* tetragonal ordered Sn₀.₇₅Si₀.₂₅ in P4̄m2: DFT (r2SCAN) DOS within ~0.4 eV of EF 0.042 states/eV per atom
* rhombohedral ordered AlP₀.₇₅As₀.₂₅ in R3m, (112̄0) surface, 9.8 Å film: PBE+D3 (remark: doubtful: it includes the strain energy of another functional's geometry) surface formation energy 1.04 J m⁻²
* monoclinic ordered Hf₀.₅Ti₀.₅O₂ in Pc, (010) surface, 4.7 Å film: hybrid DFT (HSE06) electron affinity (EA) 3.41 eV
* Ta2VB6 in R-3m, neutral B interstitial, 36-atom cell: DFT (r2SCAN) greatest distance moved by any host atom 0.759 Å
* NaSbSSe in R3m: DFT (PBE) formation enthalpy -0.64 eV atom⁻¹
* AlZr₂C MAX phase in P6₃/mmc, N_{C}, 1 in 8: DFT (PBEsol) DOS within ~0.4 eV of EF 0.391 states/eV per atom
* B2 nickel monoaluminide in Pm3̄m, Ga_{Al}, 1 in 16: DFT (PBE) DOS within ~0.4 eV of EF 0.444 states/eV per atom
* trigonal MoTiS₂Te₂ in P3m1: LAK DOS within ~0.4 eV of EF 0.320 states/eV per atom
* NbMoAs4 in C2/m, (100) surface, 4.2 Å film: PET-OMat-S (machine-learned potential) surface formation energy 0.43 J m⁻²
* orthorhombic ordered In₀.₅Al₀.₅N in Pmn2₁, neutral V_{In}, 32-atom cell, from the pure elements: DFT-LDA (remark: doubtful: it includes the strain energy of another functional's geometry) defect formation enthalpy ΔHf 6.60 eV
* orthorhombic NiIrSi₂ in Pmm2, (110) surface, 8.9 Å film: DFT (PBE) workfunction 4.93 eV
* monoclinic W₆Nb in C2/m: DFT (PBE) calculated electronic band gap 0.00 eV
* tetragonal Al₃CuPr in I4mm, (100) surface, 4.2 Å film: PET-OMat-S (machine-learned potential) surface formation energy 1.25 J m⁻²
* trigonal Mg₂Sb₃ in P3̄m1: DFT (PBE) lattice parameter along the a axis 4.779 Å, lattice constant c 7.124 Å, density 4.879 g cm⁻³, mean NN distance 2.996 Å, shortest nearest-neighbor distance 2.988 Å
* rhombohedral ordered Sn₀.₅Si₀.₅C in R3m, (112̄0) surface, 5.0 Å film: DFT (PBEsol) surface formation energy 1.95 J m⁻²
* PtAl, (001) film, about 7 Å thick, with Ge for the outermost Al: DFT-LDA DOS within ~0.2 eV of EF 0.383 states/eV per atom
* CdI2-type platinum dioxide, nanosheet, 2 layers: GLLB-SC hole conductivity effective mass (directional harmonic mean) 2.054 m0
* rock salt lanthanum monoselenide, (110) surface, 6.4 Å film: rev-vdW-DF2 (remark: doubtful: it includes the strain energy of another functional's geometry) surface formation energy 1.06 J m⁻²
* monoclinic Mn₂TiCa₂O₈ in C2/m: DFT (PBEsol) G_VRH 61.47 GPa, VRH Young's modulus 161.4 GPa, highest phonon frequency at q = 0 for the cell used in the calculation 682.8 cm⁻¹, maximum local spin moment 2.344 μ_B, mixing enthalpy with respect to C2/m Ca₂Mn₃O₈ and C2/m Ca₂Ti₃O₈ 20.62 meV per atom, ν_VRH 0.312
* trigonal GaInScN₃ in P3m1: DFT (PBEsol) lowest optical-branch frequency at the BZ center (negative for an imaginary mode) 110.2 cm⁻¹, orientationally averaged electronic relative permittivity εr,∞ 9.442, isotropically averaged refractive index n(λ → ∞) 3.073
* Ge4STe3 in Pm: rVV10 hole conductivity effective mass (directional harmonic mean) 0.172 m0, G_VRH 18.80 GPa, VRH Young's modulus 47.56 GPa, highest phonon frequency at q = 0 for the cell used in the calculation 228.1 cm⁻¹, ν_VRH 0.265
* rhombohedral scandium aluminate in R32: DFT (PBE) density 3.858 g cm⁻³, mean NN distance 1.973 Å, lattice parameter along the a axis 5.107 Å, lattice constant c 13.71 Å, average nearest-neighbor distance around Al (CN = 6) 1.971 Å; vs measured: ScAlO3 (perovskite, Pnma): density = 4.28 g/cm³
* trigonal Co₃Ti₃Ge₂Si in P3, neutral V_{Ti}, 27-atom cell, from the pure elements: DFT (PBEsol) defect formation enthalpy ΔHf 2.89 eV
* hexagonal MoTaN₂ in P6₃/mmc, O_{N}, 25% O: DFT (r2SCAN) DOS within ~0.4 eV of EF 0.258 states/eV per atom
* orthorhombic ordered Sc₀.₈In₀.₂N in Immm: DFT (PBEsol) electron band mass 0.30 m0
* rhombohedral Sn₆CuAuAg₄ in R3̄: DFT (PBEsol) (remark: doubtful: the cell and its end members may not have kept one structure) mixing enthalpy with respect to R3̄ Au₅CuSn₆ and R3̄ Ag₅CuSn₆ 1.692 meV per atom
* triclinic Zr₃CN₂ in P1̄, neutral V_{Zr} (next to 2 C and 4 N), 24-atom cell: DFT (PBE) DOS within ~0.4 eV of EF 0.203 states/eV per atom
* RbMgBO3 in P63/mmc, neutral Mg vacancy, 36-atom cell, from the pure elements: DFT-LDA (remark: doubtful: it includes the strain energy of another functional's geometry) defect formation enthalpy ΔHf 5.62 eV
* tetragonal Al₅Ni₂ in I4/mmm: SevenNet-0 (machine-learned potential) formation enthalpy -0.38 eV atom⁻¹
* CrI2 in Cmc21: r2SCAN+rVV10 maximum local spin moment 3.837 μ_B; vs measured: ordered moment = 2.95 μB (for Cr, 8 K, time-of-flight neutron powder diffraction)
* Ge3Si in Cm, neutral Ge vacancy (site 8 of 9), 36-atom cell: r2SCAN+rVV10 calculated electronic gap between occupied and empty levels 0.000 eV
* omega-phase titanium, Hf_{Ti} (11-fold site), 11.1% Hf: DFT (PBEsol) lattice parameter along the a axis 4.560 Å, lattice constant c 2.821 Å, average bond length at the dopant site (11 nearest neighbors) 2.888 Å, change in average atomic volume 3.326 %